At the PET-MAD-S 1.6 (machine-learned potential) level, HfTiGe (P-62m, no. 189) (+1% [11-20] uniaxial strain) shows a cell volume per atom of 17.8 Å³/atom. At the DFT (PBEsol) level, Sr₃Au₆Zn₃AlGa₂ (F222, no. 22) (-0.5% (010) biaxial strain) shows a cell volume per atom of 21.0 Å³/atom. According to HSE06+D3, Ne (Im-3m, no. 229) (remark: doubtful: two programs disagree under rVV10) has a cell volume per atom of 18.9 Å³/atom. At the r2SCAN meta-GGA level, AgAlSe₂ (P3m1, no. 156) shows a cell volume per atom of 21.4 Å³/atom. Experiment gives AgAlSe2 (I-42d) a volume of 23.83 Å³/atom (diffraction). According to SG4, Ir₆InAl (P4/mmm, no. 123) has a cell volume per atom of 14.6 Å³/atom. According to HSEsol+SOC, W₂Ru₅Co (Amm2, no. 38) has a cell volume per atom of 13.2 Å³/atom. At the r²SCAN+rVV10 level, CdAt2 (P63mc) shows a cell volume per atom of 38.9 Å³/atom. According to r2SCAN meta-GGA, TiCo6Ge5 (Cmmm) has a cell volume per atom of 12.2 Å³/atom. According to SevenNet-l3i5 (machine-learned potential), scheelite-type CaSeO₄ has a cell volume per atom of 13.0 Å³/atom. According to r2SCAN meta-GGA, ScSnCl₅ (Immm, no. 71) has a cell volume per atom of 30.5 Å³/atom. According to r2SCAN meta-GGA, Y6ScInN8 (P2/m) has a cell volume per atom of 14.0 Å³/atom. At the SevenNet-l3i5+D3(BJ) (machine-learned potential) level, orthorhombic CaZrO3 (Pnma) shows a cell volume per atom of 13.1 Å³/atom. Experimentally, it has a volume of 12.87 Å³/atom (diffraction). At the r2SCAN meta-GGA level, Mg₈SeTe₇ (Fmm2, no. 42) (+0.75% (100) biaxial strain) shows a cell volume per atom of 32.9 Å³/atom. According to r2SCAN meta-GGA, TaRu3 (I4/mmm) has a cell volume per atom of 14.6 Å³/atom. At the PET-OMat-S+D3(BJ) (machine-learned potential) level, LiVPO₅ (C2/m, no. 12) shows a cell volume per atom of 13.2 Å³/atom. According to DFT (PBEsol), KAuO₂ (Cmcm, no. 63) has a cell volume per atom of 19.2 Å³/atom. Experimentally, KAuO2 (Pmmm) has a volume of 15.75 Å³/atom (diffraction).